Calculations on Al2ZrSi (space group I4/mmm, no. 139) with DFT-LDA yield an atomic volume of 16 Å^3/atom. With PET-OMAD-S (machine-learned potential), we obtain for Zn3Mg3Se5Te (space group P3m1) an atomic volume of 25 Å^3/atom. With PET-OMAD-S (machine-learned potential), we obtain for TiSiN2O (space group Cc, no. 9) an atomic volume of 14 Å^3/atom. Calculations on SiGe2 (space group C222_1, no. 20) with r²SCAN yield an atomic volume of 20 Å^3/atom. Calculations on HfTiSe2Te2 (space group P2/m) with HSE06+D3(BJ) yield an atomic volume of 24 Å^3/atom. Calculations on W2PbBaO6 (space group Fm-3m, no. 225) with GGA-PBEsol yield an atomic volume of 13 Å^3/atom. With GGA-PBEsol, we obtain for L12 Zn3Nb an atomic volume of 14 Å^3/atom. When it is measured, the volume is 15.22 Å³/atom (diffraction). Calculations on CdI2-type silicon disulfide (under 3 GPa) with r2SCAN+D4 yield an atomic volume of 17 Å^3/atom. Measurements on SiS2 (I-42d) at ambient pressure find a volume of 21.34 Å³/atom (diffraction). Calculations on ZnPd2Zr (space group P6_3/mmc, no. 194) with HSE yield an atomic volume of 17 Å^3/atom. Calculations on Ta3WC4 (space group Amm2, no. 38) with GGA-PBEsol yield an atomic volume of 13 Å^3/atom. With HSEsol, we obtain for Ag2Y2Te (space group P-6m2, no. 187) an atomic volume of 26 Å^3/atom. With GGA-PBEsol, we obtain for TiZrB4 (space group Immm, no. 71) an atomic volume of 9 Å^3/atom.